Calculated properties

Formula & Space group & experiment & Functional & Result \\
\hline
Ca1 Sn9 Sr2 & P4/mmm, #123 & - & DFT-r2SCAN & average Bader volume of Sr 18.8 Å³; average Bader volume of Ca 14.6 Å³; average Bader volume of Sn 31.3 Å³ \\
Pd5 Pt1 Sn2 & Pbam, #55 & - & DFT-r2SCAN & real part of the dielectric constant at a wavelength of 633 nm -7.3; ε_2 at 633 nm 37 \\
cobalt(II) antimonate & P321, #150 & CoSb2O6 (P42/mnm): volume 11.14 Å³/atom (diffraction) & r2SCAN+U & mean atomic volume 10.9 Å^3/atom \\
In1 Te2 & Cmcm, #63 & - & r2SCAN+rVV10 & reflectivity for light of wavelength 450 nm 53 %; reflectivity for light of wavelength 550 nm 52 %; reflectivity for light of wavelength 633 nm 50 %; reflectivity for light of wavelength 650 nm 49 % \\
Cd1 Te3 Zn2 & Cc, #9 & - & r2SCAN+rVV10 & G 20.4 GPa; modulus of elasticity 53.7 GPa; negative ratio of transverse to axial strain 0.32; mass density 5.75 g/cm^3; K 48.7 GPa; universal anisotropy index A^U 0.77 \\
C4H4O3N2 & P-1, #2 & - & r2SCAN+rVV10 shifted to the HSE06 gap & 589 nm refractive index for polarization 38° off the c-axis 1.48; refractive index at 589 nm in a direction 46° from the b axis 1.90; refractive index at 589 nm in a direction 44° from the b axis 2.19 \\
Br2 Cl2 Pu1 & Cmmm, #65 & - & DFT-HSE06 & computed direct band gap 2.34 eV \\
C20H14N2O8 & P-1, #2 & - & r2SCAN+rVV10 & E_above_hull 295 meV/atom; atomisation energy per atom 5.27 eV per atom; mass density 1.67 g/cm^3 \\